Calculated properties

perovskite LaNiO$_3$ (R$\bar{3}$c, No. 167) was studied in HSEsol, where its volume equals 10.9 Å³ per atom. When LaNiO3 (R-3c) is measured, the volume is 11.25 Å³/atom (diffraction).
orthorhombic PdSi (-3% biaxial strain in the (001) plane, other dimensions held) was studied in r2SCAN meta-GGA, where its mean nearest-neighbour (NN) spacing equals 2.403 Å, its distance from silicon to the closest atom in its first coordination shell equals 2.403 Å and its longest Si bond length in the first coordination shell equals 2.641 Å.
Within DFT (PBEsol), Ta$_2$Se$_3$ (P2$_1$/m, No. 11) (-2.4% biaxial strain in the (100) plane) is found to have a volume of 18.8 Å³ per atom.
YAlCO (R$\bar{3}$m, No. 166) was studied in DFT-LDA, where its calculated smallest valence-to-conduction band gap at the same k-point equals 1.057 eV.